DFT results

yttrium scandium indium nitride (Y2Sc4InN7) in Cm was studied in LDA, where its hole mass (harmonic mean over directions) equals 0.517 m_e.
Within PBEsol, W3Al intermetallic in Pm-3n is found to have a bulk modulus of 268 GPa.
indium gallium aluminum nitride (InGa4AlN6) in Cm was studied in LDA (remark: doubtful: it includes the strain energy of another functional's geometry), where its energy of formation equals -0.76 eV per atom.
Au7Cu in C2/m (+3% biaxial strain in the (100) plane) was studied in EAM (force field), where its energy relative to the unstrained cell equals 12.27 meV/atom and its mean in-plane stress, positive in tension equals 4.344 GPa.
WAl4 intermetallic in Cm (uniaxial strain ∥ [001]: -0.5%) was studied in PBE, where its density of states within about 0.4 eV of the Fermi level equals 0.279 states/eV per atom.
TiTaRuCu intermetallic in F-43m (at 2 GPa) was studied in optB88-vdW, where its computed band gap equals 0.00 eV.
Within GLLB-SC, strontium peroxide in I4/mmm is found to have a mean electron mass of 1.19 electron masses.
cubic CaTiO3 in Pm-3m was studied in r2SCAN, where its lowest optical phonon at the zone centre (negative if imaginary) equals -129.8 cm⁻¹, its mean electronic relative permittivity equals 5.580, its long-wavelength refractive index (mean over directions) equals 2.362 and its birefringence (extraordinary less ordinary index) equals 0.000. In experiments on CaTiO3 (Pnma), the electronic permittivity is 6 (from n squared). In experiments on CaTiO3 (perovskite, Pnma), the refractive index is 2.34 (mean index) and the size of the birefringence is 0.017 (at 589 nm).
Within PBEsol, zirconium molybdenum carbide (Zr3MoC4) in C2/m is found to have a lattice constant a of 10.74 Å, a lattice constant b of 3.233 Å, a lattice constant c of 5.595 Å, a density of 7.253 g/cm³, a mean distance to the nearest neighbour of 2.250 Å and a β of the conventional cell of 100.1 °.
Ag3CuNi2Sn2 intermetallic in Pm (applied [100]–[010] shear of +2.25%) was studied in PBE, where its computed band gap equals 0.00 eV.
B2 NbRu was studied in PBE, where its density of states within about 0.2 eV of the Fermi level equals 1.619 states/eV per atom and its mean Fermi velocity equals 3.278 10⁵ m/s.
lithium tantalate in P4/mbm was studied in LDA, where its computed band gap equals 2.36 eV. In experiments on LiTaO3 (R3c), the band gap is 4.7 eV.
Within PET-OMat-S (machine-learned potential), neodymium cuprate in I4/mmm is found to have a volume of 13.9 Å³ per atom. As measured, it has a volume of 13.45 Å³/atom (20 K, diffraction).
hafnium niobium nitride (HfNb2N3) in I4/mmm was studied in PBE, where its density of states within about 0.2 eV of the Fermi level equals 0.409 states/eV per atom, its Drude plasma energy (mean over directions) equals 7.556 eV, its Drude plasma energy (in the basal plane) equals 9.111 eV, its Drude plasma energy (along c) equals 2.297 eV, its resistivity times mean free path, ρλ (mean over directions) equals 7.371 10⁻¹⁶ Ω m² and its resistivity times mean free path, ρλ (in the basal plane) equals 5.257 10⁻¹⁶ Ω m².
Within PBE, CoZnSe2 in Cm is found to have a largest spin moment on one atom of 2.186 μB.
Within rVV10, ordered Sn0.5Ge0.5Te in Pmn21 is found to have a volume of 32.1 Å³ per atom.
A freestanding sheet of bismuth indium selenide (BiInSe3) (+3.6% in-plane uniaxial strain perpendicular to the shortest lattice vector, other dimensions fixed) was studied in PBEsol, where its electron affinity equals 5.02 eV.
Within r2SCAN, yttrium oxide in P21/m (biaxially strained by +1.5% in the (010) plane, cell otherwise fixed) is found to have a hole mass (harmonic mean over directions) of 1.271 m_e, an energy relative to the unstrained cell of 6.729 meV/atom and a mean in-plane stress, positive in tension of 5.402 GPa.
Within PBEsol, RbCl in Pm-3m (+0.5% biaxial strain in the (110) plane) is found to have a density of 3.396 g/cm³, a mean distance to the nearest neighbour of 3.364 Å, a shortest distance from Rb to its first shell of neighbours of 3.364 Å, a longest distance from Rb to its first shell of neighbours of 3.384 Å and a strain normal to the (110) plane of -0.369 %. Experimentally, unstrained RbCl (rock salt, Fm-3m) has a density of 2.797 g/cm³ (300 K, X-ray density).
hcp lutetium ((0001) in-plane biaxial strain of +2%) was studied in optB88-vdW, where its density of states within about 0.2 eV of the Fermi level equals 1.608 states/eV per atom, its mean Fermi velocity equals 3.299 10⁵ m/s, its energy relative to the unstrained cell equals 7.845 meV/atom and its mean in-plane stress, positive in tension equals 2.189 GPa.
Au10CdSn intermetallic in C2 was studied in PBE, where its energy of formation equals -0.07 eV per atom.
SrBaOSe in P4/mmm (at 2 GPa) was studied in SevenNet-l3i5 (machine-learned potential), where its volume equals 26.7 Å³ per atom.
Within PBEsol, ordered GaP0.375As0.625 in P2 (-2.25% [100] uniaxial strain, lateral dimensions fixed) (remark: doubtful) is found to have a mean electron mass of 0.07 electron masses.
L12 Ir3Nb was studied in r2SCAN+rVV10, where its computed band gap equals 0.00 eV.
Within r2SCAN, titanium niobium nitride (Ti5NbN6) in P-3m1 (uniaxial strain ∥ [1-100]: +1.5%) is found to have a computed band gap of 0.00 eV.
Within PBE, WC-type niobium nitride (at 2.5 GPa) is found to have a density of states within about 0.2 eV of the Fermi level of 0.113 states/eV per atom.
Within PBE+D3(BJ), W2Sn2SSe7 in P3m1 is found to have a density of 7.554 g/cm³, a mean distance to the nearest neighbour of 2.622 Å, a lattice constant a of 3.478 Å, a lattice constant c of 24.96 Å and a mean distance from the Sn site to its 6 nearest neighbours of 2.681 Å.
Within PBEsol, MnZn3 intermetallic in P63/mmc is found to have a density of states within about 0.2 eV of the Fermi level of 0.429 states/eV per atom, a spin polarisation near the Fermi level of -18.33 % and a largest spin moment on one atom of 3.023 μB. Measurements on MnZn3 (α) find an ordered moment of 2.5 μB (for Mn, neutron diffraction).
ordered CdS0.5Se0.5 in P3m1 was studied in Stillinger-Weber (force field), where its shear modulus (Hill average) equals 35.97 GPa, its Young's modulus (Hill average) equals 89.23 GPa, its elastic constant C11 equals 107.2 GPa, its elastic constant C12 equals 34.43 GPa, its elastic constant C13 equals 30.07 GPa and its elastic constant C33 equals 111.6 GPa.
B2 CdSr was studied in PBE, where its volume equals 33.6 Å³ per atom. As measured, it has a volume of 32.07 Å³/atom (diffraction).
FePt3 in P4/mmm (+0.5% biaxial strain in the (001) plane) was studied in PBEsol, where its volume equals 14.4 Å³ per atom. Experimentally, unstrained FePt3 (Pm-3m) has a volume of 14.42 Å³/atom (diffraction).
ordered W0.5Mo0.5S0.25Se1.75 in P3m1 ((0001) in-plane biaxial strain of -1.5%) was studied in PET-MAD-S 1.6+D3(BJ) (machine-learned potential), where its volume equals 19.8 Å³ per atom.